La4AsN3 (Pm-3m)
functional: HSE06 hybrid DFT
computed band gap: 0.16 eV

TaTi2O6 (tantalum titanium oxide) (P42/mnm, #136), (001) surface plane, 8.9 Å slab
functional: HSEsol
computed band gap: 1.48 eV

Mg2Au3Bi intermetallic (P4/mmm, #123), (110) surface plane, 9.4 Å slab
functional: r2SCAN meta-GGA
computed band gap: 0.00 eV

Sc3Ru2Pt intermetallic, thin (101)-oriented layer, ~12 Å slab cut parallel to {310} of the cubic parent structure, with Co occupying the outermost Ru sites
functional: DFT (PBEsol)
computed band gap: 0.00 eV

As2 Ga6 N3 P1 (P31m, #157)
functional: MS-B86bl
computed band gap: 0.00 eV

(100) ordered Ga0.4Al0.6As0.6Sb0.4 surface (I-4m2, #119), 4.2 Å slab
functional: GAM
computed band gap: 1.18 eV

ZrRuCoGa (F-43m), (110) surface, 4.3 Å film
functional: r2SCAN meta-GGA
computed band gap: 0.00 eV

Au8AgZn6 intermetallic, thin (0001)-oriented layer, ≈11-Å-thick layer with the outermost Au substituted by Ni, indices in the ordered crystal's lattice basis
functional: HSE06 hybrid DFT
computed band gap: 0.00 eV

(100) ordered GaP0.8Sb0.2 surface (I-4, #82), 8.8 Å slab
functional: HSE12s+SOC
computed band gap: 1.58 eV

lithium orthoniobate (Pmn21, #31)
functional: DD-PBE0
computed band gap: 8.20 eV

W2CoNi2Si4 (tungsten cobalt nickel silicide) (Imm2, #44)
functional: HSE06 hybrid DFT
computed band gap: 0.00 eV

1T-hafnium disulfide (P-3m1, #164), 2D slab, 3 layers thick
functional: PBE0@PBE
computed band gap: 2.80 eV
lab value: bulk HfS2 (CdI2-type layered hexagonal, P-3m1): band gap = 2.01 eV (single crystal, 300 K, optical absorption)